First-principles data

Crystal & Symmetry & Case & Functional & Remark & Result & measured \\
\hline
ScLi6La & R-3m & - & DFT-PBE & - & average volume per atom 23 Å³/atom & - \\
W2Hf4BN & P-3m1 & - & DFT-PBEsol & - & density of states within about 0.2 eV of the Fermi energy 1.016 states/eV per atom & - \\
WSiC2 & P3m1 & ε_biax = -3% in the (0001) plane, all other strains zero & DFT-PBE & - & mean nearest-neighbour distance 1.900 Å; minimum distance from Si to its nearest neighbors 1.842 Å; first-shell Si bond distance (max.) 1.901 Å & - \\
MoCrN2 & Cm & +2.4% (100) biaxial strain & DFT-PBEsol & - & average in-plane normal stress (+ tensile, − compressive) 16.21 GPa & - \\
TaSSe & P-6m2 & at p = 1 GPa & PBE+D3(BJ) & - & density of states within about 0.2 eV of the Fermi energy 0.791 states/eV per atom & - \\
SnRh2V & I4/mmm & +1% (001) biaxial strain & DFT-PBEsol & - & density of states within about 0.2 eV of the Fermi energy 0.852 states/eV per atom; Fermi velocity averaged over the Fermi surface 2.238 10⁵ m/s; spin polarization near the Fermi level 67.33 %; maximum local spin moment 1.104 Bohr magnetons; energy relative to the unstrained structure 2.523 meV per atom; average in-plane normal stress (+ tensile, − compressive) 2.720 GPa & - \\
TiTaCu6 & Pmm2 & - & DFT (LDA) & - & density of states within about 0.2 eV of the Fermi energy 0.483 states/eV per atom & - \\
CsCl-type CsBr & Pm-3m & - & DFT-PBEsol & doubtful & harmonic mean of the directional hole effective masses 1.029 mₑ & - \\
ZnGeCl6 & - & sheet & HSE06@PBE & - & theoretical Eg 4.1 eV & - \\
Sn4PbSe5 & I4/mmm & +0.8% (001) biaxial strain & PET-MAD-S 1.6 (machine-learned potential) & - & average volume per atom 28 Å³/atom & - \\
cassiterite (stannic oxide) & - & +1.2% (110) biaxial strain & r²SCAN+D3(BJ) & - & energy relative to the unstrained structure 5.819 meV per atom; average in-plane normal stress (+ tensile, − compressive) 6.302 GPa & - \\
SrCaGe2O6 & P4/mmm & - & SevenNet-0 (machine-learned potential) & - & B0 167 GPa & - \\
MgCdB2C2 & Pmm2 & - & DFT-PBEsol & - & average volume per atom 11 Å³/atom & - \\
carbon dioxide (CO2) & C2221 & - & PET-OMat-S (machine-learned potential) & - & average volume per atom 8 Å³/atom & CO2 (Pa-3): volume 14.82 Å³/atom (150 K, diffraction) \\
tungsten triselenide (WSe3) & P-421m & - & DFT-PBE & without LO-TO splitting & maximum zone-center phonon frequency (no LO-TO splitting) 345 1/cm & - \\
pyrite titania & - & - & vdW-DF-C09 & - & VRH shear modulus G 110.5 GPa; isotropic Young's modulus in the Voigt–Reuss–Hill (VRH) scheme 291.6 GPa; c11 439.4 GPa; c12 183.7 GPa; c44 100.3 GPa & TiO2 (tetragonal): shear modulus 113 GPa (293 K, polycrystal average from single-crystal data), Young's modulus 280 GPa \\